Q: What does r²SCAN give for zavaritskite (bismuth oxyfluoride)?
A: The formation energy is -1.92 eV per atom.

Task: estimate the optB86b-vdW result for Pb$_{3}$Te$_{2}$Br$_{2}$ (R$\bar{3}$m).
Answer: formation energy -0.59 eV per atom

Q: What does r²SCAN give for LaTb$_{3}$O$_{6}$ (R3)?
A: The volume is 15.4 Å³ per atom.

Task: estimate the GW (G₀W₀@r²SCAN) result for LaSbOSe$_{2}$ (P2$_{1}$/c) (start: r²SCAN).
Answer: theoretical band gap 1.43 eV
In the lab, LaSbOSe2 (P4/nmm) shows a band gap of 1.0 eV (powder, diffuse reflectance).

Q: What does DD-r²SCANH with spin-orbit coupling give for NaLiBa$_{2}$F$_{6}$ (Fm$\bar{3}$m)?
A: The theoretical band gap is 11.33 eV.

Task: estimate the HSE result for LiTlO2 (P-4m2).
Answer: theoretical band gap 1.53 eV

Task: estimate the r²SCAN+rVV10 result for Na$_{3}$Co$_{2}$S$_{2}$Cl$_{3}$ (I4/mmm) (remark: the magnetic order is undecided).
Answer: largest atomic moment 0.66 μB, magnetisation 0.08 T, size of the spin polarisation at Fermi level 44 % and lead of parallel spins over the best other order 0.0 meV per magnetic atom

Task: estimate the r²SCAN+rVV10 result for Cs$_{2}$NaInSb$_{2}$ (Ibam).
Answer: formation energy -0.65 eV per atom

Task: estimate the r²SCAN+U result for orthorhombic CaMoO$_{3}$.
Answer: volume 12.0 Å³ per atom
In experiments on it, the volume is 11.84 Å³/atom (diffraction).

Task: estimate the r²SCAN+rVV10 result for FeTlAs (Pmm2).
Answer: volume 21.4 Å³ per atom

Task: estimate the HSE result for CsZn4As3 (P4/mmm).
Answer: theoretical least direct gap 0.61 eV

Task: estimate the r²SCAN result for Y3Ni2 (C2/m).
Answer: theoretical band gap 0.00 eV

Q: What does PBEsol, harmonic give for TaBO4 (I41/amd)?
A: The lowest optical phonon at Γ (negative if imaginary) by PBEsol is 151 cm⁻¹, the highest phonon at Γ without the LO shift by PBEsol is 985 cm⁻¹, the lowest phonon among the waves that double the cell (negative if imaginary) by PBEsol is 98 cm⁻¹, the most imaginary phonon (negative, or 0 if there is none) by PBEsol is 0 cm⁻¹, the top of the phonon spectrum by PBEsol is 1150 cm⁻¹ and the mean phonon frequency by PBEsol is 535 cm⁻¹.

Task: estimate the r²SCAN+rVV10 result for TlBi$_{2}$BS$_{5}$ (P2$_{1}$/m).
Answer: formation energy -0.48 eV per atom

Q: What does HSEsol give for Cs$_{3}$AsS$_{3}$ (P2$_{1}$3)?
A: The theoretical band gap is 3.34 eV.

Task: estimate the r²SCAN result for Ti$_{2}$NbB$_{6}$ (P6/mmm).
Answer: formation energy -1.01 eV per atom